First-principles data

Calculations on HfZr3O8 [P-4m2] (+1.5% biaxial strain in the (001) plane) with PBEsol yield a strain-induced change in total energy of 8.292 meV/atom and a mean biaxial stress (tension positive) of 8.282 GPa.
Calculations on GeS [Fm$\bar{3}$m] with PBE (remark: doubtful: the gap is so narrow that the bands may be crossed or inverted) yield a computed smallest valence-to-conduction band gap at the same k-point of 0.034 eV. Measurements on GeS (Pnma) find a smallest direct gap of 1.7 eV (single crystal, 20 K, photoreflectance).